Computed values

Crystal  Space group  System  Theory  Volume [Å3/atom]  measured
Sn<sub>6</sub>Ge<sub>5</sub>Si  Cm  -  PET-OMat-S (machine-learned potential)  29.7  -
IrNiGeSi  Pm  -  rev-vdW-DF2  14.1  -
Co<sub>2</sub>Ni<sub>2</sub>Cu  R3m  +1.5% biaxial strain in the (0001) plane  PET-OMat-S (machine-learned potential)  11.2  -
Li4MoCo3P4  Amm2  -  MACE-MPA-0 (machine-learned potential)  14.1  -
tetrataenite (NiFe)  -  -2% biaxial strain in the (001) plane  SevenNet-l3i5 (machine-learned potential)  11.1  unstrained NiFe (P4/mmm): volume 11.49 Å³/atom (diffraction)
HfWO5  I4mm  -  LDA  18.7  -
WMoS<sub>4</sub>  P-6m2  +1% uniaxial strain along [1-100]  PBE+D3(BJ)  17.5  -
A15 trichromium silicide  -  +2% biaxial strain in the (110) plane  PBEsol  11.4  unstrained Cr3Si (Pm-3n): volume 11.81 Å³/atom (diffraction)